Computed values

| compound | space group | system | theory | result | expt. |
|---|---|---|---|---|---|
| SnZnSeTe | #6 | - | r2SCAN | lattice constant a 4.522 Å; cell length b 4.230 Å; c-axis lattice parameter 6.493 Å; D_calc 5.322 g/cm^3; mean nearest-neighbor separation 2.540 Å; lattice parameter β (conventional cell) 101.1 deg | - |
| GaAl2As3 | #44 | - | PBEsol | lattice constant a 4.024 Å; cell length b 12.06 Å; c-axis lattice parameter 5.683 Å; D_calc 4.195 g/cm^3; mean nearest-neighbor separation 2.461 Å; minimum distance from As to its nearest neighbors 2.460 Å | - |
| ZrSb2 | Fddd | -0.75% biaxial strain in the (100) plane | PBE | lattice constant a 5.660 Å; cell length b 9.322 Å; c-axis lattice parameter 10.60 Å; D_calc 7.953 g/cm^3; mean nearest-neighbor separation 3.080 Å; minimum distance from Sb to its nearest neighbors 3.080 Å | - |
| WVCN | #25 | at 4 GPa | PBE | lattice constant a 2.763 Å; cell length b 2.843 Å; c-axis lattice parameter 4.878 Å; D_calc 11.30 g/cm^3; mean nearest-neighbor separation 2.129 Å | - |
| palladosilicide (palladium silicide) | - | -2.4% uniaxial strain along [1-100] | r2SCAN | lattice constant a 6.377 Å; c-axis lattice parameter 3.549 Å; D_calc 9.434 g/cm^3; mean nearest-neighbor separation 2.444 Å; minimum distance from Pd to its nearest neighbors 2.387 Å; maximum distance from Pd to its first-shell neighbors 2.865 Å | unstrained Pd2Si (C22, P-62m): a = 6.49, c = 3.43 Å; unstrained Pd2Si (hexagonal, large cell, P-62m): density 9.46 g/cm³ |
| HfZrSe2Te2 | P2/m | -1.2% uniaxial strain along [001] | r²SCAN+D3(BJ) | lattice constant a 6.595 Å; cell length b 3.883 Å; c-axis lattice parameter 6.610 Å; D_calc 6.710 g/cm^3; mean nearest-neighbor separation 2.739 Å; minimum distance from Te to its nearest neighbors 2.876 Å | - |
| KCo2Hg9 | #191 | - | PBE | lattice constant a 9.090 Å; c-axis lattice parameter 4.222 Å; D_calc 10.79 g/cm^3; mean nearest-neighbor separation 2.874 Å; minimum distance from Co to its nearest neighbors 2.624 Å; maximum distance from Co to its first-shell neighbors 2.917 Å | - |
| klockmannite CuSe | P63/mmc | - | PBE | lattice constant a 4.032 Å; c-axis lattice parameter 17.55 Å; D_calc 5.745 g/cm^3; mean nearest-neighbor separation 2.392 Å; minimum distance from Se to its nearest neighbors 2.328 Å; maximum distance from Se to its first-shell neighbors 2.497 Å | a = 3.94, c = 17.26 Å (hexagonal), density 6.03 g/cm³ (α, klockmannite, directly measured density) |
| Pb3Zr2O7 | #139 | at 3 GPa | r2SCAN | lattice constant a 4.129 Å; c-axis lattice parameter 20.91 Å; D_calc 8.534 g/cm^3; mean nearest-neighbor separation 2.183 Å; minimum distance from Zr to its nearest neighbors 2.065 Å; maximum distance from Zr to its first-shell neighbors 2.115 Å | - |
| Hf2Ge | #140 | - | PBE | lattice constant a 6.632 Å; c-axis lattice parameter 5.326 Å; D_calc 12.18 g/cm^3; mean nearest-neighbor separation 2.780 Å; minimum distance from Hf to its nearest neighbors 2.838 Å; maximum distance from Hf to its first-shell neighbors 3.545 Å | a = 6.595 Å (polycrystal, powder X-ray diffraction) |
| W3MoS2Se6 | #6 | - | PBE+D3(BJ) | lattice constant a 5.620 Å; cell length b 3.248 Å; c-axis lattice parameter 12.66 Å; D_calc 8.515 g/cm^3; mean nearest-neighbor separation 2.490 Å; lattice parameter β (conventional cell) 90.02 deg | - |
| WRuIr2O8 | Cmmm | -1% biaxial strain in the (100) plane | PBE | lattice constant a 6.538 Å; cell length b 6.575 Å; c-axis lattice parameter 6.127 Å; D_calc 10.05 g/cm^3; mean nearest-neighbor separation 1.958 Å; minimum distance from Ir to its nearest neighbors 1.991 Å | - |
| Ga5AlN6 | #8 | -2.4% biaxial strain in the (001) plane | PBEsol | lattice constant a 11.40 Å; cell length b 3.094 Å; c-axis lattice parameter 7.652 Å; D_calc 5.851 g/cm^3; mean nearest-neighbor separation 1.907 Å; minimum distance from Al to its nearest neighbors 1.879 Å | - |
| Li3FeN2 | Ibam | - | PBE | lattice constant a 4.798 Å; cell length b 9.508 Å; c-axis lattice parameter 4.657 Å; D_calc 3.273 g/cm^3; mean nearest-neighbor separation 1.995 Å; minimum distance from N to its nearest neighbors 1.911 Å | a = 4.872, b = 9.677, c = 4.792 Å (powder, X-ray diffraction, on the paper's own axes) |
| SnGeSi2O8 | #10 | +0.75% biaxial strain in the (001) plane | PBEsol | lattice constant a 4.429 Å; cell length b 2.896 Å; c-axis lattice parameter 8.774 Å; D_calc 5.542 g/cm^3; mean nearest-neighbor separation 1.833 Å; minimum distance from Ge to its nearest neighbors 1.900 Å | - |
| Hf3VC4 | #221 | - | PBEsol | lattice constant a 4.520 Å; D_calc 11.41 g/cm^3; mean nearest-neighbor separation 2.260 Å | - |
| Pd3AlPb2Br2 | #44 | at 1.5 GPa | rev-vdW-DF2 | lattice constant a 3.933 Å; cell length b 4.436 Å; c-axis lattice parameter 21.28 Å; D_calc 8.234 g/cm^3; mean nearest-neighbor separation 2.694 Å; minimum distance from Br to its nearest neighbors 2.688 Å | - |
| HfMoSe3Te | #156 | - | rev-vdW-DF2 | lattice constant a 3.480 Å; c-axis lattice parameter 13.42 Å; D_calc 7.540 g/cm^3; mean nearest-neighbor separation 2.646 Å; minimum distance from Hf to its nearest neighbors 2.614 Å; maximum distance from Hf to its first-shell neighbors 2.906 Å | - |
| cubic BaTiO3 | Pm-3m | +1.2% biaxial strain in the (111) plane | PBE | lattice constant a 4.054 Å; D_calc 5.814 g/cm^3; mean nearest-neighbor separation 2.191 Å; minimum distance from Ba to its nearest neighbors 2.849 Å; maximum distance from Ba to its first-shell neighbors 2.883 Å; strain component in the direction normal to (111) -0.599 % | unstrained BaTiO3 (cubic perovskite, Pm-3m): a = 4.01 Å; unstrained BaTiO3 (cubic, Pm-3m): density 6.02 g/cm³ |
| Ru4CoNiAl6 | #65 | +2% biaxial strain in the (001) plane | PBEsol | lattice constant a 4.198 Å; cell length b 12.60 Å; c-axis lattice parameter 5.880 Å; D_calc 7.302 g/cm^3; mean nearest-neighbor separation 2.537 Å; minimum distance from Ni to its nearest neighbors 2.565 Å | - |
| In2TeS | Fmmm | - | r2SCAN | lattice constant a 6.984 Å; cell length b 11.75 Å; c-axis lattice parameter 11.77 Å; D_calc 5.356 g/cm^3; mean nearest-neighbor separation 2.829 Å; minimum distance from Te to its nearest neighbors 2.816 Å | - |
| In4GaAlN6 | #156 | +1% uniaxial strain along [11-20] | LDA | lattice constant a 3.372 Å; c-axis lattice parameter 16.54 Å; D_calc 6.481 g/cm^3; mean nearest-neighbor separation 2.016 Å; minimum distance from Al to its nearest neighbors 1.858 Å; maximum distance from Al to its first-shell neighbors 2.024 Å | - |
| Sr2Y2CP2 | P-6m2 | +3% uniaxial strain along [1-100] | PBEsol | lattice constant a 4.209 Å; c-axis lattice parameter 12.35 Å; D_calc 3.833 g/cm^3; mean nearest-neighbor separation 2.720 Å; minimum distance from Y to its nearest neighbors 2.394 Å; maximum distance from Y to its first-shell neighbors 2.942 Å | - |
| Li2GaAlO4 | #12 | -1.5% biaxial strain in the (010) plane | PBEsol | lattice constant a 9.539 Å; cell length b 2.874 Å; c-axis lattice parameter 4.889 Å; D_calc 4.388 g/cm^3; mean nearest-neighbor separation 1.958 Å; minimum distance from Li to its nearest neighbors 2.052 Å | - |
| AlIn3N2As2 | #6 | - | PBEsol | lattice constant a 5.170 Å; cell length b 3.654 Å; c-axis lattice parameter 8.004 Å; D_calc 6.034 g/cm^3; mean nearest-neighbor separation 2.185 Å; lattice parameter β (conventional cell) 91.26 deg | - |
| LuAlHfO5 | #38 | at 2 GPa | r2SCAN | lattice constant a 10.39 Å; cell length b 3.835 Å; c-axis lattice parameter 10.30 Å; D_calc 7.455 g/cm^3; mean nearest-neighbor separation 1.970 Å; minimum distance from O to its nearest neighbors 1.840 Å | - |
| Sn2CSi | #160 | -1% biaxial strain in the (0001) plane | PBE | lattice constant a 3.882 Å; c-axis lattice parameter 19.79 Å; D_calc 5.353 g/cm^3; mean nearest-neighbor separation 2.164 Å; minimum distance from Si to its nearest neighbors 1.896 Å; maximum distance from Si to its first-shell neighbors 1.896 Å | - |
| TaN (tantalum nitride) | #109 | +2% biaxial strain in the (001) plane | r2SCAN | lattice constant a 2.964 Å; c-axis lattice parameter 10.16 Å; D_calc 14.50 g/cm^3; mean nearest-neighbor separation 2.254 Å; minimum distance from N to its nearest neighbors 2.254 Å; maximum distance from N to its first-shell neighbors 2.265 Å | unstrained TaN (phase not stated): density 13800 kg/m³ |
| n = 2 Ruddlesden–Popper Sr3Ti2O7 | - | -1% biaxial strain in the (001) plane | PBE | lattice constant a 3.895 Å; c-axis lattice parameter 20.62 Å; D_calc 4.996 g/cm^3; mean nearest-neighbor separation 2.119 Å; minimum distance from O to its nearest neighbors 1.948 Å; maximum distance from O to its first-shell neighbors 2.014 Å | unstrained Sr3Ti2O7 (Ruddlesden-Popper n=2, I4/mmm): a = 3.9 Å |
| Cu2InAlO4 | C2/m | - | PBEsol | lattice constant a 11.49 Å; cell length b 3.053 Å; c-axis lattice parameter 5.422 Å; D_calc 5.871 g/cm^3; mean nearest-neighbor separation 1.882 Å; lattice parameter β (conventional cell) 98.27 deg | - |
| Nb4Cr4CN3 | #38 | - | PBEsol | lattice constant a 3.015 Å; cell length b 6.028 Å; c-axis lattice parameter 14.51 Å; D_calc 7.982 g/cm^3; mean nearest-neighbor separation 2.046 Å; minimum distance from Nb to its nearest neighbors 2.134 Å | - |
| TaNb2CN2 | #44 | -1% biaxial strain in the (010) plane | PBE | lattice constant a 3.098 Å; cell length b 4.425 Å; c-axis lattice parameter 9.521 Å; D_calc 10.35 g/cm^3; mean nearest-neighbor separation 2.174 Å; minimum distance from N to its nearest neighbors 2.214 Å | - |